Crystal; Space group; System; Functional; Remark; Result; measured
potassium manganese vanadium oxide K₂MnV₂O₇; P4̄2₁m, No. 113; -; HSE06; -; HSE06 mean altermagnetic band splitting 0.000 eV; -
intermetallic V₃MnFe₂; P3̄m1, No. 164; -; r²SCAN; -; average volume per atom 13 Å^3/atom; -
As2 Se1 Zn4; P4/mmm, No. 123; -; r²SCAN+rVV10; -; net magnetic moment μ 0.0 μ_B/atom; -
elemental sulfur; I222, No. 23; -; r²SCAN+rVV10, harmonic; -; "lowest zone-centre optical mode frequency calculated with r2SCAN (negative if imaginary) 50 cm-1; highest zone-centre mode frequency from r²SCAN, neglecting LO–TO splitting 478 cm-1; r2SCAN minimum phonon frequency ω_min over cell-doubling modes (< 0 if imaginary) -31 cm-1; largest imaginary phonon frequency (r2SCAN, given as negative, 0 if none) -31 cm-1; highest phonon frequency calculated with r2SCAN 486 cm-1"; S (Fddd): highest zone-centre phonon 477 cm⁻¹ (the highest of the modes with A_g symmetry, below 20 K, by vibrational spectroscopy)
manganese cobalt boride MnCoB; Ima2, No. 46; -; r²SCAN; -; "largest local moment 2.80 μB; net magnetization 1.71 T; abs(P(EF)) 29 %; energy of the lowest non-ferromagnetic order relative to the ferromagnetic state 108 meV per magnetic atom"; -
T′-Nd2CuO4; I4/mmm; -; HSE06; 4f levels left out; computed energy gap 2.3 eV; -
vanadium cobalt boride VCoB₄; P6/mmm, No. 191; -; r²SCAN; -; E_f -0.4 eV per atom; -
spinel cadmium thiochromite; -; -; r²SCAN; -; bulk elastic modulus 89 GPa; -
As2 Ba2 Mn2 Se6 Te6 Zn11; P4̄m2, No. 115; -; r²SCAN+rVV10; -; bulk elastic modulus 56 GPa; -
indium molybdenum oxide InMoO₃; R3c, No. 161; start: HSE06; spin-polarised G0W0@HSE06; -; separation between the conduction band edge and the lowest unoccupied d level in G₀W₀ starting from HSE06 1.74 eV; -
sodium cadmium vanadium sulfide Na₃Cd₄VS₈; P4̄, No. 81; -; r²SCAN+rVV10; -; bulk elastic modulus 34 GPa; -
Li9La2As5; P63mc; (0001) surface; r²SCAN; may be polar; surface formation energy 0.5 J/m²; -
lithium chromium selenide LiCr₄Se₅; I4/m, No. 87; (001) facet; r²SCAN+rVV10; -; vacuum work function 4.4 eV; -
dysprosium manganese silicide DyMnSi; Pnma, No. 62; -; r²SCAN; 4f moments left out; "largest local moment 3.62 μB; net magnetization 0.00 T; abs(P(EF)) 0.00 %; energy of the lowest non-ferromagnetic order relative to the ferromagnetic state -132 meV per magnetic atom"; ordered moment 9.1 μB (for Dy, 2 K, powder neutron diffraction)
gold rhodium oxide AuRhO₂; R3̄m, No. 166; -; r²SCAN; -; average volume per atom 13 Å^3/atom; -
intermetallic V₄MnFe₃; P4̄m2, No. 115; -; r²SCAN; -; net magnetic moment μ 0.9 μ_B/atom; -
Bi3 Sb5 Se9 Te3; P2₁/m, No. 11; (001) facet; r²SCAN+rVV10; -; surface formation energy 0.1 J/m²; -
U2ZnGa3; P63/mmc; -; derived from the RPA on the volume (on r²SCAN's orbitals); -; RPA mass density 11.59 g/cm^3; -
Y2NiIr; P21/m; (10-1) surface, no spin; r²SCAN; -; surface formation energy 1.3 J/m²; -
Cd1 Cu1 Ir1 Ru1 Sc4; P4/mmm, No. 123; -; r²SCAN+rVV10; -; "shear modulus G 48 GPa; elastic modulus 127 GPa"; -
zirconium tantalum nitride Zr₈TaN₉; I4/mmm, No. 139; -; r²SCAN; -; average volume per atom 12 Å^3/atom; -
lanthanum iron oxide LaFe₃O₆; Iba2, No. 45; (110) facet; r²SCAN; perhaps lowered by a distortion; surface formation energy 1.0 J/m²; -
bismuth indate; Pbam, No. 55; (111) facet; r²SCAN; perhaps lowered by a distortion; surface formation energy 1.0 J/m²; -
intermetallic MnFe₂; Cmcm, No. 63; (010) facet; r²SCAN; -; surface formation energy 2.1 J/m²; -